Simulation summary

Cu₃SbTe₄ (space group I4̄2m, #121) by PET-OMAD-S (machine-learned potential) → E_f 0.00 eV per atom
In₆NP₅ (space group P3m1, #156) by PBEsol → E_f -0.08 eV per atom
Cs₂Ge₂O₃ (space group R3̄m, #166) by r2SCAN → E_f -1.50 eV per atom
BaPdInSn (space group R3m) by AM05 → E_f -0.59 eV per atom
LiO₂Cl (space group C2/c, #15) by RPA@r2SCAN (remark: doubtful: it includes the strain energy of another functional's geometry) → E_f -0.74 eV per atom
geikielite (magnesium titanate) by LDA (remark: doubtful: it includes the strain energy of another functional's geometry) → E_f -3.33 eV per atom [lab value: formation enthalpy -1570 kJ/mol (298 K, Kubaschewski's thermochemical tables)]
CoPtSe4 (space group P2/m) by r2SCAN+rVV10 → E_f -0.38 eV per atom
RbLaF₄ (space group P4/mmm, #123) by TM → E_f -3.80 eV per atom
NbCu2 (space group Immm) by r2SCAN → E_f 0.12 eV per atom
Ru₂W₃C₂N₃ (space group P6̄m2, #187) by MACE-MPA-0 (machine-learned potential) → E_f 0.06 eV per atom
HfRhPdZn (space group I-4m2) by mBEEF → E_f -0.84 eV per atom
BeHgCdSe₃ (space group Imm2, #44) by HSE06 → E_f -0.59 eV per atom
Mg₃ZrPd₄ (space group P4/mmm, #123) by BLYP (remark: doubtful: it includes the strain energy of another functional's geometry) → E_f -0.76 eV per atom
Ba₂LiCu (space group P4/mmm, #123) by MS1 → E_f 0.05 eV per atom
Hg₃STe₂ (space group Cc, #9) by r2SCAN → E_f -0.19 eV per atom
Ba₂Bi₂O₅ (space group Ima2, #46) by PBEsol → E_f -1.90 eV per atom
W₂Co₃Al (space group Cmmm, #65) by OFR2 (remark: doubtful: it includes the strain energy of another functional's geometry) → E_f -0.08 eV per atom
Mg₂BiPO₆ (space group Cmcm, #63) by PBEsol → E_f -2.35 eV per atom
PtPd₂Mg (space group P4/mmm, #123) by PBEsol → E_f -0.50 eV per atom
ordered In₀.₈Al₀.₂P₀.₂As₀.₈ (space group Imm2, #44) by AM05 → E_f -0.25 eV per atom
RhPtAl2 (space group Pmmm) by HSE06 (remark: doubtful: it includes the strain energy of another functional's geometry) → E_f -1.22 eV per atom
ZnY₃N (space group Pmmm, #47) by r2SCAN+SOC → E_f -0.82 eV per atom
Ba₂Ag₂CoO₂Se₂ (space group I4/mmm, #139) by r2SCAN (remark: doubtful: it relaxed to a cell whose proportions differ from the given one's by over 8%) → E_f -1.48 eV per atom
ordered Al₀.₂₅Ga₀.₇₅Te (space group Pm3̄m, #221) by PET-MAD-S 1.6 (machine-learned potential) → E_f -0.26 eV per atom
BeHg₄S₅ (space group I4̄, #82) by PBEsol → E_f -0.36 eV per atom
Mg₂HfZn₆ (space group P6/mmm, #191) by LDA → E_f -0.15 eV per atom
ordered RbLiSe₀.₅Te₀.₅ (space group P4mm, #99) by PBEsol → E_f -1.12 eV per atom
vanadium diarsenide (space group P6₄22, #181) by HSE06 → E_f -0.01 eV per atom
VSiGe (space group P3₂12, #153) by PBEsol → E_f -0.40 eV per atom
Sr2Ag8ZnHg (space group P-6m2) by optB88-vdW → E_f -0.27 eV per atom
tetraarsenic triselenide (space group R3̄m, #166) by r2SCAN+D3(BJ) → E_f -0.06 eV per atom
ordered BeHgS₀.₅Te₁.₅ (space group Pmm2, #25) by PET-MAD-S 1.6 (machine-learned potential) → E_f -0.34 eV per atom